Mg3ZnO4 (R-3m); r2SCAN; lattice constant a 2.983 Å; lattice constant c 29.18 Å; density 4.482 g/cm³; mean distance to the nearest neighbour 2.100 Å; shortest distance from O to its first shell of neighbours 2.089 Å; longest distance from O to its first shell of neighbours 2.136 Å
orthorhombic In2GaBSb2As2 (Pmm2), on the lattice of In2GaBSb2P2; PBEsol; density of states within about 0.2 eV of the Fermi level 0.121 states/eV per atom
CaSc2ZrO6 (R-3); HSE06 (remark: doubtful: it includes the strain energy of another functional's geometry); formation energy -3.5 eV per atom
tetragonal Sr2PtH4 (I4/mmm), +2% biaxial strain in the (001) plane; vdW-DF3-opt1 (remark: without LO-TO splitting); highest zone-center phonon frequency 1992 cm⁻¹
tetragonal La3ZnIn2 (P4/mmm); BEEF-vdW; computed band gap 0.0 eV
Ca4LaB3O10 (Cm), at 7.5 GPa; PBEsol; lowest optical phonon at the zone centre (negative if imaginary) 27.97 cm⁻¹; mean electronic relative permittivity 3.355; long-wavelength refractive index (mean over directions) 1.832
tetragonal SrMg4Ge3 (P4/mmm); PBEsol; computed band gap 0.0 eV
cubic TiAgAl2 (Fm-3m); HSE06; density of states within about 0.2 eV of the Fermi level 0.616 states/eV per atom; mean Fermi velocity 3.926 10⁵ m/s
tetragonal CuNiSn4 (P4/mmm); PBEsol; lowest optical phonon at the zone centre (negative if imaginary) 61.33 cm⁻¹; resistivity from phonons at 300 K (in the basal plane) 11.24 μΩ cm; resistivity from phonons at 300 K (along c) 9.605 μΩ cm; electron-phonon coupling constant λ 0.361; electrons' mean free path at 300 K 11.29 nm
tetragonal Ni2Au (I4/mmm); r2SCAN; net magnetic moment 0.5 μB per atom
cubic RhPSe (P2_13), at 10 GPa; LDA; volume 15 Å³ per atom
Na2TiTeO6 (R3), -1.6% biaxial strain in the (0001) plane; PBEsol; volume 12 Å³ per atom
tetragonal ordered YP0.5Sb0.5 (P4/mmm); MACE-MPA-0 (machine-learned potential); bulk modulus 70 GPa
2H-WS2 (P6_3/mmc), -1% uniaxial strain along [1-100]; optB86b-vdW; volume 18 Å³ per atom [measured: unstrained WS2 (P63/mmc): volume 17.68 Å³/atom (diffraction)]
tetragonal ordered Mg0.25Cd0.25Zn0.5S (P-42m), +2% biaxial strain in the (001) plane, other dimensions held; PET-OMAD-S (machine-learned potential); energy relative to the unstrained cell 7.118 meV/atom; mean in-plane stress, positive in tension 2.568 GPa
orthorhombic Sr4Au6GaSi (Fmm2); PBEsol; density of states within about 0.4 eV of the Fermi level 0.470 states/eV per atom; highest zone-centre vibration of the computed cell 314.0 cm⁻¹
Te4O4Se3S (Cm); r2SCAN (remark: doubtful: it includes the strain energy of another functional's geometry); energy of mixing from TeOSe and TeOS in the P21/m structure 1.015 meV/atom
hexagonal SrPt2Hg3 (P6/mmm), on the lattice of SrPt2Zn3; HSE06 (remark: without LO-TO splitting); highest zone-center phonon frequency 262 cm⁻¹
monoclinic Hf2TiS5Se (Cm), +3% uniaxial strain along [100]; rVV10; energy relative to the unstrained cell 1.720 meV/atom; uniaxial stress, positive in tension 0.769 GPa
GeSi3 (P-4m2); PBEsol (remark: doubtful: two programs disagree under PBEsol); mean lattice thermal conductivity at 300 K 72.16 W/(m K); lattice thermal conductivity along the c axis at 300 K 65.40 W/(m K); mean lattice thermal conductivity at 300 K with a single isotope of each element 79.48 W/(m K) [measured: Si0.75Ge0.25 (alloy, amorphous): thermal conductivity 0.76 W/(m K) (298 K, cross-plane, sputtered film), thermal conductivity 0.76 W/(m K) (film, differential 3-omega)]
monoclinic In2TiF6 (C2/m); PBEsol (remark: doubtful); volume 17 Å³ per atom
tetragonal HfCuSn (P4/nmm); PBEsol; formation energy -0.3 eV per atom
tetragonal ordered Cs0.5Rb0.5SrBi (P4mm); LC-ωPBE; computed smallest direct gap 5.448 eV
Ba2CuO3 (Immm), +0.75% biaxial strain in the (001) plane; PBEsol+DMFT; largest lasting moment of a d shell in the paramagnet 0.049 μB; largest instantaneous moment of a d shell 0.684 μB; mass enhancement of the quasiparticles 1.184